r2SCAN predicts that Zn substituting for Cu (site 2 of 2) in Cu3TaSe2Te2 (space group Cmm2) (1 in 12) has a calculated largest eigenvalue gap in the neighborhood of the Fermi level of 1.341 eV and a calculated HOMO-LUMO energy gap ΔEHL of 0.000 eV.

r2SCAN gives the neutral La vacancy (V_{La}) in La2Pt2Pd4B (space group I4/mmm, tetragonal) (36-atom supercell) a near-Fermi-level density of states (DOS, window half-width ≈ 0.4 eV) of 0.270 states/eV per atom.

HSE06 predicts that Ba4Au3 (space group P-1) has a near-Fermi-level density of states (DOS, window half-width ≈ 0.2 eV) of 0.590 states/eV per atom.

PET-OMat-S (machine-learned potential) gives the neutral Zr vacancy (V_{Zr}) (site 1 of 2) in ordered Hf0.25Zr0.75N (space group P-6m2, hexagonal) (32-atom supercell, referenced to the pure elements) a formation energy of 4.07 eV.

LDA gives the (010) surface of SnZrS3 (space group Pnma) (7.4 Å film) a calculated lowest direct bandgap of 1.643 eV. Measurements on bulk SnZrS3 (Pnma) find a band gap of 1.16 eV (powder, optical measurement).

WC predicts that H replacing O (H_{O}) (next to 1 Cu) in Sr2CuO3 (space group Immm, orthorhombic) (1 out of 15) (remark: doubtful: it includes the strain energy of another functional's geometry) has a ΔE_sub of 3.36 eV.

SevenNet-l3i5 (machine-learned potential) gives Ba2YS3 (space group C2/m) a Hill-averaged shear modulus GH of 25.89 GPa, an E_VRH of 66.06 GPa, a polycrystalline Poisson's ratio ν (Hill average) of 0.276, a longitudinal wave velocity of the polycrystalline aggregate of 4.334 km/s, a transverse elastic wave velocity in the polycrystal of 2.412 km/s and a θD^el of 261.5 K.

r2SCAN predicts that a neutral V vacancy in HfV2P (space group Cmcm) (24-atom cell) has a near-Fermi-level density of states (DOS, window half-width ≈ 0.4 eV) of 0.677 states/eV per atom.

HSE06 gives a (110) surface slab of YPd2Sn (about 7 Å thick, with rhodium in place of the outermost palladium) a near-Fermi-level density of states (DOS, window half-width ≈ 0.2 eV) of 0.571 states/eV per atom.

PBEsol predicts that the neutral Pd vacancy (V_{Pd}) (site 3 of 5) in ordered Zr0.25Ti0.75Pd3 (space group P4/mmm, tetragonal) (32-atom supercell) has a near-Fermi-level density of states (DOS, window half-width ≈ 0.4 eV) of 0.823 states/eV per atom.

PBEsol gives Co2Pt4CuAl (010) (space group Cm, monoclinic) (4.1 Å thick) a calculated energy band gap of 0.00 eV.

r²SCAN+rVV10 predicts that a neutral Co-on-Ga antisite (9-fold site) in Zr3Co2Ga4 (space group P-6) (27-atom cell) has a near-Fermi-level density of states (DOS, window half-width ≈ 0.4 eV) of 0.661 states/eV per atom.

N12 gives Ba3SrO3 (space group R3m) (remark: doubtful: the gap is so narrow that the bands may be inverted) a directionally averaged hole effective mass (harmonic mean) of 0.795 mₑ.

r²SCAN+SOC predicts that Cd replacing vanadium (Cd_{V}) in L12 VIr3 (1 out of 8) has a near-Fermi-level density of states (DOS, window half-width ≈ 0.4 eV) of 0.613 states/eV per atom.

r2SCAN predicts that RhPdO2 (10-10) (space group R-3m, rhombohedral) (5.2 Å thick) has a near-Fermi-level density of states (DOS, window half-width ≈ 0.2 eV) of 0.537 states/eV per atom.

PBEsol gives Ir3Co11 (space group P-6m2, hexagonal) a bulk modulus B0 of 256 GPa.